Computed values

* orthorhombic Al4GeHfO10 (No. 38), at p = 2.5 GPa: AM05 calculated smallest direct gap 4.175 eV
* chalcopyrite ZnSnN2, (001) in-plane biaxial strain of +1%: hybrid DFT (HSE06) calculated smallest direct gap 1.179 eV, E_strain 1.439 meV per atom, mean in-plane stress σ_∥ (positive = tensile) 1.695 GPa
* rhombohedral ordered AlP0.2Sb0.8 (No. 160): HSE03 calculated smallest direct gap 0.758 eV
* Al2O3 (R3m), on the lattice of Ga2O3: SCAN+rVV10 calculated smallest direct gap 3.852 eV; vs experimental value: unstrained Al2O3 (corundum, R-3c): band gap 9.1 eV (300 K, normal-incidence specular reflectance)
* YSH (P63/mmc), +2% biaxial strain in the (11-20) plane: SCAN0 calculated smallest direct gap 3.876 eV, E_strain 7.011 meV per atom, mean in-plane stress σ_∥ (positive = tensile) 4.114 GPa
* 1:2 ordered perovskite Ba3CaTa2O9: GW (G0W0 from r²SCAN) calculated smallest direct gap 5.279 eV
* cubic LiTiRhGe (No. 216), keeping the LiHfRhGe lattice: DFT (PBEsol) calculated smallest direct gap 1.512 eV
* rhombohedral CdSe (No. 160): SCAN+rVV10 calculated smallest direct gap 0.967 eV; vs experimental value: CdSe (hexagonal, P63mc): band gap 1.74 eV
* cubic IrPSe (No. 198): HSEsol+SOC calculated smallest direct gap 2.758 eV, reciprocal of the direction-averaged inverse hole effective mass 0.433 m_e, arithmetic mean of the Voigt and Reuss shear moduli 135.7 GPa, VRH Young's modulus 334.2 GPa, elastic tensor component C11 450.6 GPa, elastic tensor component C12 86.04 GPa
* orthorhombic InAl3AsP3 (No. 38): hybrid DFT (HSE06) calculated smallest direct gap 1.824 eV
* monoclinic In3GaSeS3 (No. 6), (001) in-plane biaxial strain of -2%: HISS+SOC calculated smallest direct gap 3.004 eV
* triclinic CdB2ZrS3O3 (No. 1): HISS calculated smallest direct gap 4.139 eV, reciprocal of the direction-averaged inverse hole effective mass 1.657 m_e, arithmetic mean of the Voigt and Reuss shear moduli 22.17 GPa, VRH Young's modulus 55.23 GPa, isotropic Poisson ratio (VRH) 0.246, polycrystalline P-wave velocity 4.319 km/s
* InGa5BP7 (R3m): DFT (r2SCAN) calculated smallest direct gap 0.199 eV
* stannite Cu2HgSiTe4 (No. 121), +1.6% [100] uniaxial strain, lateral dimensions fixed: hybrid DFT (HSE06) calculated smallest direct gap 0.754 eV
* tetragonal ordered Hf0.5Zr0.5O2 (No. 119), (001) in-plane biaxial strain of +1.5%: TASK calculated smallest direct gap 5.421 eV
* rhombohedral Pb2LaTaO6 (No. 148): CAM-B3LYP calculated smallest direct gap 6.938 eV, arithmetic mean of the Voigt and Reuss shear moduli 39.58 GPa, VRH Young's modulus 103.9 GPa, elastic tensor component C11 146.4 GPa, elastic tensor component C12 85.57 GPa, elastic tensor component C13 55.43 GPa
* tetragonal MgLi2SnTe4 (No. 82): hybrid DFT (HSE06) calculated smallest direct gap 2.213 eV, reciprocal of the direction-averaged inverse hole effective mass 0.457 m_e
* In4AlAs5 (R3m): hybrid DFT (HSE06) calculated smallest direct gap 0.710 eV, reciprocal of the direction-averaged inverse hole effective mass 0.110 m_e
* beta-Si3N4 (No. 176), +3.38% [0001]/[1-100] shear strain: DD-RSH-CAM calculated smallest direct gap 7.236 eV; vs experimental value: unstrained Si3N4 (Fd-3m): band gap 4.85 eV (powder, soft X-ray emission and absorption)
* Mg3ZnS4 (Cmmm): evGW@r²SCAN calculated smallest direct gap 3.328 eV
* 2H-WS2 (No. 194), uniaxial [1-100] strain of +2%: HSE06+D3(BJ) calculated smallest direct gap 2.126 eV; vs experimental value: unstrained WS2 (P63/mmc): smallest direct gap 2.0 eV (300 K, A exciton transition energy, exciton binding not added)
* monoclinic CsAgO2 (No. 15): r²SCAN+D4 calculated smallest direct gap 1.769 eV
* half-Heusler ZrPdSn, (111) in-plane biaxial strain of -1%: TASK calculated smallest direct gap 1.454 eV
* monoclinic SbTe2 (No. 12): HSE06+D3(BJ) calculated smallest direct gap 0.575 eV